DFT results

tetragonal tin monoxide, nanosheet, 3 layers by r²SCAN+rVV10 -> CBM depth below vacuum 3.74 eV [measured: SnO (P4/nmm): electron affinity = 3.8 eV (printed film about 4 nm thick, UPS)]
Ge4Si [C2/m], (100) surface, 11.5 Å film, hydrogen-capped by GGA-PBEsol -> calculated minimum direct energy gap 1.059 eV [measured: Si0.2Ge0.8 (hexagonal (lonsdaleite, 2H) random alloy, P63/mmc): band gap = 0.57 eV (nanostructure, 4 K, photoluminescence)]
ordered Ge0.5Sn0.25Si0.25O2 [Pmmm] by PBE+D3 -> atomic volume 10.1 Å^3/atom
WGeSi [P4/nmm], (1 0 0)-oriented surface, 11.4 Å film by GGA-PBEsol -> ⟨dNN⟩ 2.583 Å, slab thickness d between the centres of the outermost atoms 10.12 Å, minimum nearest-neighbour distance 2.503 Å
ilmenite-type lithium niobate [R-3], (0001)-oriented surface, 4.7 Å film by GGA-PBEsol -> E_vac − E_VBM 6.66 eV
thallium antimony telluride [R-3m] by SevenNet-l3i5 (machine-learned potential) -> atomic volume 34.8 Å^3/atom [measured: volume = 32.93 Å³/atom (diffraction)]
antifluorite rubidium selenide by GGA-PBE -> ΔEf -1.07 eV/atom
ordered In0.2Al0.8 [I4/mmm], (1 1 0)-oriented surface, 8.5 Å film by GGA-PBEsol (remark: doubtful) -> mean density of states in a window of roughly ±0.2 eV centred on EF 0.476 states/eV per atom
GeSi5 [Imm2], (010) surface, 11.6 Å film, hydrogen-capped by GGA-PBEsol -> CBM depth below vacuum 3.72 eV
ordered ScAuSn0.25Ge0.75 [P-43m] by GGA-PBEsol -> polycrystalline shear modulus in the Voigt-Reuss-Hill approximation 46.14 GPa, aggregate Young's modulus Y (VRH) 120.9 GPa, ω_max(Γ) of the simulation cell 255.4 cm⁻¹, enthalpy of mixing ΔH_mix from the F-43m end members ScAuSn and ScAuGe 10.59 meV/atom, polycrystalline Poisson's ratio ν (Hill average) 0.310, aggregate compressional wave velocity VP 4.355 km s⁻¹
rhombohedral chromium tribromide, nanosheet, 1 layer by HSEsol -> CBM depth below vacuum 4.53 eV
In3Al3SbP2As3 [P31m] by GGA-PBE (remark: doubtful) -> orientationally averaged electronic relative permittivity εr,∞ 11.53, n_avg (long-wavelength limit, mean over directions) 3.396
SnGe [Pmm2], (100) surface, 15.3 Å film, hydrogen-capped by DFT-LDA -> mean density of states in a window of roughly ±0.2 eV centred on EF 0.018 states/eV per atom
delafossite CuRhO2 [R-3m], (11-20)-oriented surface, 6.1 Å film by PET-OMAD-S (machine-learned potential) -> γ_surf 1.41 J/m²
TiTaSi2 [R-3m], (11-20)-oriented surface, 5.4 Å film by optB86b-vdW -> E_vac − EF 4.62 eV
Sn2F3I [Cmcm], (1 1 0)-oriented surface, 4.1 Å film by GGA-PBEsol -> CBM depth below vacuum 2.92 eV
ScCuSi, (10-10) film, about 11 Å thick (on the ordered crystal's own axes), with Mg for the outermost Sc by r²SCAN+D3(BJ) -> E_vac − EF 4.00 eV
C [Fd-3m] by GW (G₀W₀@PBE) -> calculated energy gap 5.44 eV [measured: band gap = 5.5 eV (diamond, bulk)]
Fe2CoNi [Cmcm], (0 0 1)-oriented surface, 6.1 Å film by r²SCAN -> mean density of states in a window of roughly ±0.2 eV centred on EF 0.540 states/eV per atom, spin polarization P close to the Fermi level -49.73 %, maximum atom-resolved spin moment 3.125 μB
CsKTeCl6 [F-43m] by PET-OMAD-S+D3(BJ) (machine-learned potential) -> ΔEf -1.44 eV/atom
wurtzite aluminum arsenide [P6_3mc], (11-20)-oriented surface, 8.0 Å film by GGA-PBEsol -> CBM depth below vacuum 3.92 eV [measured: AlAs (F-43m): electron affinity = 3.5 eV (approximate value)]
KHgSb [P6_3/mmc], (11-20)-oriented surface, 7.2 Å film by GGA-PBE -> calculated minimum direct energy gap 0.275 eV
TiSnSi2O8 [P3m1] by r²SCAN (remark: doubtful: the cell and its end members may not have kept one structure) -> enthalpy of mixing ΔH_mix from the P3m1 end members TiSi3O8 and TiSn3O8 0.252 meV/atom
YCu2 [Imma], (1 0 0)-oriented surface, 8.5 Å film by GGA-PBEsol -> mean density of states in a window of roughly ±0.2 eV centred on EF 0.648 states/eV per atom
Hf3S4Se2, nanosheet by GGA-PBE -> CBM depth below vacuum 5.05 eV
Pt3Se4Te2 [P3m1], point defect As_{Te} (site 1 of 2), 1 in 8 by PET-OMat-S (machine-learned potential) (remark: doubtful: it includes the strain energy of another functional's geometry) -> energy of substitution 0.19 eV
ordered HgS0.2Se0.4Te0.4 [R3m] by GGA-PBE -> lowest Γ-point phonon frequency excluding acoustic modes (imaginary reported as negative) 15.23 cm⁻¹
sodium bismuth sulfide [R-3m], (11-20)-oriented surface, 6.0 Å film by HSE06@PBE -> calculated minimum direct energy gap 1.012 eV [measured: NaBiS2 (alloy, Fm-3m): band gap = 1.4 eV (nanostructure, optical absorption)]
Rh3AgCu4 [P3m1], point defect Mn_{Cu} (next to 6 Cu and 6 Rh), 6.25% Mn by GGA-PBEsol -> mean density of states in a window of roughly ±0.4 eV centred on EF 0.844 states/eV per atom, spin polarization P close to the Fermi level 4.20 %
InGa2P3 [P3m1], point defect Ge_{Ga} (site 1 of 2), 1 in 8 by GGA-PBE -> calculated largest gap near EF 0.380 eV, calculated E_gap (HOMO-LUMO) 0.000 eV
PtPdSi2 [Pmn21], Ga substituting for Si (site 2 of 2), 6.25% Ga by GGA-PBEsol -> a-axis length 3.553 Å, b-axis lattice constant 5.549 Å, length of lattice vector c 5.988 Å, ⟨d⟩ from the doped site to its 8 NNs 2.633 Å, ΔV_atom/V_atom 0.267 %
V3B2 [P4/mbm] by r²SCAN -> atomic volume 9.8 Å^3/atom [measured: volume = 10.02 Å³/atom (diffraction)]